Calculations on Cu5AgNi2 in C2/m, #12 (+1% uniaxial strain along [001]) with r2SCAN yield a calculated band gap of 0.0 eV.

Calculations on CdRuBa2O6 in Fm-3m, #225 with PBEsol yield a magnetic moment of 0.2 μB per atom.

With r2SCAN, we obtain for chalcopyrite CuAlSe2 in I-42d (+1% uniaxial strain along [001]) an electron effective mass of 0.15 electron masses.

With GFN1-xTB (tight binding), we obtain for SiGe7 in P-4m2, #115 (+1.5% uniaxial strain along [001]) an energy relative to the unstrained cell of 1.204 meV/atom and a uniaxial stress, positive in tension of 1.066 GPa.

With r2SCAN, we obtain for C4H10Cl2N6O4Zn in P21/c (at 8 GPa) a lattice constant a of 7.793 Å, a lattice constant b of 6.986 Å, a lattice constant c of 10.86 Å, a density of 2.506 g/cm³, a mean distance to the nearest neighbour of 1.197 Å and a shortest distance from H to its first shell of neighbours of 1.009 Å. In experiments on C4H10Cl2N6O4Zn (P21/c), a = 8.02, b = 7.26, c = 11.54 Å (X-ray diffraction, on the paper's own axes).

Calculations on Zn6NbTa in P4/mmm, #123 with LDA yield a density of states within about 0.2 eV of the Fermi level of 0.341 states/eV per atom.

Calculations on Sr4SbNBr2 in P2_1/m, #11 with PET-OMat-S (machine-learned potential) yield a lowest optical phonon at the zone centre (negative if imaginary) of -34.05 cm⁻¹.

With r2SCAN, we obtain for KSeO4 in P-1, #2 (+2.25% uniaxial strain along [100]) (remark: doubtful: it relaxed to a cell whose proportions differ from the given one's by over 8%) a volume of 17 Å³ per atom.

With evGW0@r2SCAN, we obtain for HfBa2OS3 in Immm, #71 (+0.5% biaxial strain in the (001) plane) a calculated smallest direct gap of 3.237 eV.

With PBEsol, we obtain for cubic double perovskite TaPb2ScO6 (at 6 GPa) a calculated band gap of 2.5 eV.

With MACE-MPA-0+D3(BJ) (machine-learned potential), we obtain for C8H6Se2 in P2_1/c, #14 (on the lattice of C8H6S2) (remark: without LO-TO splitting) a highest zone-center phonon of 3156 cm⁻¹.

Calculations on AgCoTi2 in I4/mmm, #139 with LDA yield a magnetic moment of 0.0 μB per atom.

With PBE0, we obtain for calcium scandate in Pnma, #62 (+4.5% uniaxial strain along [010]) a calculated band gap of 5.9 eV.

Calculations on Zn2SrRb2S4 in C2/m, #12 (on the lattice of Rb2CaZn2S4) with revM11 yield a calculated smallest direct gap of 8.374 eV.

With r2SCAN, we obtain for Ti4TaAl5 in P4/mmm a reflectance at 589 nm of 51.07 %, a refractive index at 589 nm of 2.877, an extinction coefficient at 589 nm of 2.913, a refractive index at 193 nm of 2.133 and an extinction coefficient at 193 nm of 2.723.

Calculations on Al3GaP4 in Pmm2, #25 (+1.5% biaxial strain in the (100) plane) with PBEsol yield an energy relative to the unstrained cell of 4.873 meV/atom and a mean in-plane stress, positive in tension of 2.590 GPa.

With MACE-MPA-0 (machine-learned potential), we obtain for Ti3Nb2V2 in C2/m a lowest optical phonon at the zone centre (negative if imaginary) of 88.28 cm⁻¹.

With LDA, we obtain for CdPb3S4 in Amm2, #38 an electron effective mass of 0.16 electron masses.

With PBEsol, we obtain for Mg3HgZn2S6 in P1 (P1 order with 47% unlike pairs) a density of 3.781 g/cm³, a mean distance to the nearest neighbour of 2.381 Å, a lattice constant a of 7.562 Å, a lattice constant b of 7.871 Å and a lattice constant c of 10.23 Å.

Calculations on Ta2CrFeRu2 in C2/m (+3% uniaxial strain along [100]) with r2SCAN (remark: doubtful) yield a magnetic moment of 0.1 μB per atom.

With MACE-MPA-0 (machine-learned potential), we obtain for VO2 in C2/m (on the lattice of MnO2) a bulk modulus of 173 GPa. In the lab, unstrained VO2 (monoclinic M1, P21/c) shows a bulk modulus of 194 GPa (single crystal, 300 K, single-crystal XRD equation of state).

With HSE12, we obtain for FeSc2Mg in P4/mmm, #123 (+1% biaxial strain in the (001) plane) a volume of 19 Å³ per atom.

Calculations on A-type yttrium oxide in P-3m1, #164 (-2% uniaxial strain along [11-20]) with HSE06+BSE yield a refractive index at 589 nm with excitons of 2.162. In the lab, unstrained Y2O3 (bixbyite, Ia-3) shows a refractive index of 1.91 (at 589 nm).

With r2SCAN0, we obtain for Sn3Si5 in Pmm2, #25 a calculated band gap of 1.1 eV.

Calculations on Al2Ni5Co in I4/mmm, #139 with HSE06 yield a calculated band gap of 0.0 eV.

With r2SCAN-L, we obtain for Sr2ZnO2I2 in C2/m (remark: doubtful: it includes the strain energy of another functional's geometry) a formation energy of -2.2 eV per atom.

With r2SCAN, we obtain for Cu3PtAg4 in C2/m, #12 a volume of 15 Å³ per atom.

Calculations on C8H4Cl2N2 in C2/c, #15 (at 4 GPa) with HSE06+D3(BJ) yield a calculated smallest direct gap of 3.221 eV and a hole mass (harmonic mean over directions) of 1.231 m_e.

Calculations on Ti2Mg2SrO7 in Cm, #8 (Cm order with 50% unlike pairs) with SevenNet-0 (machine-learned potential) yield a shear modulus (Hill average) of 61.54 GPa, a Young's modulus (Hill average) of 159.5 GPa, a highest zone-centre vibration of the computed cell of 774.5 cm⁻¹, an energy relative to the Imm2 order of 72.46 meV/atom, a Poisson's ratio (Hill average) of 0.296 and a longitudinal speed of sound in a polycrystal of 7.203 km/s.

Calculations on AgRuF6 in P-31c, #163 with BEEF-vdW yield a largest spin moment on one atom of 2.038 μB.

Calculations on ZrTi3O in Pm-3m, #221 with PBEsol yield a formation energy of -1.1 eV per atom.

Calculations on SbTeO in I4/mmm, #139 with r2SCAN yield a density of states within about 0.2 eV of the Fermi level of 0.151 states/eV per atom.